Formula  Symmetry  System  experiment  Functional  Result
8H-ZnS  P63mc  -  ZnS (F-43m): electronic permittivity = 5.13; ZnS (wurtzite, P63mc): size of the birefringence = 0.02; ZnS (zincblende, F-43m): refractive index = 2.36 (single crystal, n0)  r²SCAN  lowest zone-center optical phonon frequency (negative if imaginary) 33.97 1/cm; average high-frequency dielectric constant 5.423; long-wavelength refractive index n∞ averaged over polarisation directions 2.329; extraordinary minus ordinary refractive index 0.007
AlB2-type zirconium diboride  -  -  -  r²SCAN  lowest zone-center optical phonon frequency (negative if imaginary) 454.5 1/cm
InScAl₄N₆  Cm  -  -  MACE-MPA-0 (machine-learned potential)  lowest zone-center optical phonon frequency (negative if imaginary) 109.0 1/cm
ordered Ta₀.₅Nb₀.₅Co₃  P4/mmm  -  -  PET-OMat-S (machine-learned potential)  lowest zone-center optical phonon frequency (negative if imaginary) 130.2 1/cm
zinc-blende hafnium monocarbide  -  +2.4% axial strain along [111] at fixed cross-section  -  rev-vdW-DF2  lowest zone-center optical phonon frequency (negative if imaginary) 531.4 1/cm
hafnium germanate  I4₁md  -  -  r²SCAN  lowest zone-center optical phonon frequency (negative if imaginary) 68.98 1/cm
Sr₂PdO₃  Immm  under uniaxial strain of -1% in the [001] direction  -  PET-OMat-S+D3(BJ) (machine-learned potential)  lowest zone-center optical phonon frequency (negative if imaginary) -116.7 1/cm
ordered CsCl₀.₅Br₀.₅  P4/mmm  biaxially strained by +1.5% in the (001) plane  -  GGA-PBEsol  lowest zone-center optical phonon frequency (negative if imaginary) 31.99 1/cm; average high-frequency dielectric constant 3.037; long-wavelength refractive index n∞ averaged over polarisation directions 1.743; extraordinary minus ordinary refractive index -0.001